Computed values

When HgZn3Se3Te [P3m1] is calculated with Stillinger-Weber (force field), the lowest optical phonon at the zone centre (negative if imaginary) is 37.70 cm⁻¹.
We ran PET-MAD-S 1.6+D3(BJ) (machine-learned potential) on trigonal SrCa₂F₆ [P3̄1m] and found that its lowest optical phonon at the zone centre (negative if imaginary) is 53.77 cm⁻¹.
When NbCd2 [P6/mmm] is calculated with PBEsol, the lowest optical phonon at the zone centre (negative if imaginary) is 47.37 cm⁻¹.
We ran SevenNet-0 (machine-learned potential) on YRhTe [F-43m] and found that its lowest optical phonon at the zone centre (negative if imaginary) is 131.0 cm⁻¹.
When tetragonal Ga₄GeP₂Se [I4̄2m] is calculated with SevenNet-0 (machine-learned potential), the lowest optical phonon at the zone centre (negative if imaginary) is 76.72 cm⁻¹.
We ran MACE-MPA-0 (machine-learned potential) on LuAuO2 [R-3m] and found that its lowest optical phonon at the zone centre (negative if imaginary) is 76.52 cm⁻¹.
We ran SevenNet-l3i5 (machine-learned potential) on tetragonal CaSnSe₂ [P4/mmm] and found that its lowest optical phonon at the zone centre (negative if imaginary) is -32.60 cm⁻¹.
When SrPd [R-3m] is calculated with PBEsol, the lowest optical phonon at the zone centre (negative if imaginary) is 71.77 cm⁻¹.
We ran r2SCAN+D3(BJ)-ATM on HfThCl8 [I-4m2] and found that its lowest optical phonon at the zone centre (negative if imaginary) is 27.56 cm⁻¹, its mean electronic relative permittivity is 3.873, its long-wavelength refractive index (mean over directions) is 1.968 and its birefringence (extraordinary less ordinary index) is -0.124.
When beta-cristobalite aluminum orthophosphate [F4̄3m] is calculated with PBEsol, the lowest optical phonon at the zone centre (negative if imaginary) is -77.94 cm⁻¹.
When MgPdCuGa [F-43m] is calculated with HSE12s, the lowest optical phonon at the zone centre (negative if imaginary) is 104.9 cm⁻¹.
When rhombohedral SnPb₄Se₂Te₃ [R3m] is calculated with PBEsol, the lowest optical phonon at the zone centre (negative if imaginary) is 32.10 cm⁻¹.
When tetragonal Cu₂ZnPbS₄ [I4̄] is calculated with PBEsol (remark: metallic, and in good metals electrons carry most of the heat; the lattice part leaves out scattering by electrons, so may be too high), the lowest optical phonon at the zone centre (negative if imaginary) is 71.23 cm⁻¹, the mean lattice thermal conductivity at 300 K is 6.894 W/(m K), the lattice thermal conductivity across the c axis at 300 K is 7.214 W/(m K), the lattice thermal conductivity along the c axis at 300 K is 6.254 W/(m K) and the mean lattice thermal conductivity at 300 K with a single isotope of each element is 6.971 W/(m K).
When rhombohedral ordered InAs₀.₄Sb₀.₆ [R3m] (+1.5% biaxial strain in the (11-20) plane, other dimensions held) is calculated with PBEsol, the lowest optical phonon at the zone centre (negative if imaginary) is 25.96 cm⁻¹.
We ran PBEsol on hexagonal RhCuAl₂ [P6₃mc] and found that its lowest optical phonon at the zone centre (negative if imaginary) is 76.58 cm⁻¹, its resistivity from phonons at 300 K (in the basal plane) is 10.26 μΩ cm, its resistivity from phonons at 300 K (along c) is 15.27 μΩ cm, its electron-phonon coupling constant λ is 0.370 and its electrons' mean free path at 300 K is 9.156 nm.
When monoclinic NaIn₂GaBr₄ [P2/m] (on the lattice of NaIn2GaI4) is calculated with r²SCAN, the lowest optical phonon at the zone centre (negative if imaginary) is -55.93 cm⁻¹, the mean electronic relative permittivity is 4.145 and the long-wavelength refractive index (mean over directions) is 2.036.
We ran PBEsol on tetragonal Mg₂Pt₄Pd₂B [I4/mmm] and found that its lowest optical phonon at the zone centre (negative if imaginary) is 59.79 cm⁻¹, its resistivity from phonons at 300 K (in the basal plane) is 15.38 μΩ cm, its resistivity from phonons at 300 K (along c) is 16.94 μΩ cm, its electron-phonon coupling constant λ is 0.172 and its electrons' mean free path at 300 K is 13.27 nm.
When LiMg2AlSe4 [I-4] is calculated with r²SCAN, the lowest optical phonon at the zone centre (negative if imaginary) is 83.96 cm⁻¹, the mean electronic relative permittivity is 4.403, the long-wavelength refractive index (mean over directions) is 2.098 and the birefringence (extraordinary less ordinary index) is -0.007.
We ran SG4 on rhombohedral TiV₂C₂ [R3̄m] and found that its lowest optical phonon at the zone centre (negative if imaginary) is 165.9 cm⁻¹.
We ran r2SCAN+D3(BJ) on orthorhombic K₃CuO₂ [Ibam] and found that its lowest optical phonon at the zone centre (negative if imaginary) is 36.21 cm⁻¹, its mean electronic relative permittivity is 3.337 and its long-wavelength refractive index (mean over directions) is 1.827.
When rhombohedral RbCd₂BO₃Br₂ [R32] (on the lattice of RbZn2BO3Br2) is calculated with r²SCAN, the lowest optical phonon at the zone centre (negative if imaginary) is -73.49 cm⁻¹, the mean electronic relative permittivity is 2.716, the long-wavelength refractive index (mean over directions) is 1.648 and the birefringence (extraordinary less ordinary index) is 0.064.
We ran SevenNet-l3i5 (machine-learned potential) on trigonal B₆P₂AsSb₃ [P3m1] and found that its lowest optical phonon at the zone centre (negative if imaginary) is 60.59 cm⁻¹.
When unstrained CeO2 (Fm-3m) is measured, the electronic permittivity is 5.31 (single crystal, transmissivity and reflectivity). When unstrained CeO2 (fluorite, Fm-3m) is measured, the refractive index is 2.2 (infrared). When ceria (CeO2) [Fm-3m] (+3% shear strain between [001] and [110]) is calculated with PBEsol+D4, the lowest optical phonon at the zone centre (negative if imaginary) is 277.1 cm⁻¹, the mean electronic relative permittivity is 7.711 and the long-wavelength refractive index (mean over directions) is 2.777.
We ran HSE06 on trigonal Fe₂Si (diiron silicide) [P3̄m1] (remark: doubtful: the cells may be in different spin or electronic states, so their differences needn't come from the stated change) and found that its lowest optical phonon at the zone centre (negative if imaginary) is 102.0 cm⁻¹.